post-perovskite CaRhO3: calculated and measured properties

### Debye temperature
| source | value | notes |
|---|---|---|
| lab | 524 K | calorimetric, heat capacity |
| r2SCAN | 573 K | calculated |